Calculated properties

Task: estimate the DFT (PBEsol) result for the molybdenum aluminum boride MoAlB4 (space group P6/mmm).
Answer: average volume per atom 8.5 A^3/atom

Q: What does WC give for the Sr-Au-Sn compound SrAuSn (space group P63/mmc) (remark: doubtful: it relaxed to a cell whose proportions differ from the given one's by over 8%)?
A: The average volume per atom is 26.4 A^3/atom.
In experiments on SrAuSn (Pnma), the volume is 25.91 Å³/atom (diffraction).

Q: What does DFT-LDA give for the Hf-Ti-In compound HfTi2In (space group P4/mmm)?
A: The average volume per atom is 17.9 A^3/atom.

Q: What does DFT (PBEsol) give for the gold cobalt oxide AuCoO2 (space group R-3m)?
A: The average volume per atom is 10.8 A^3/atom.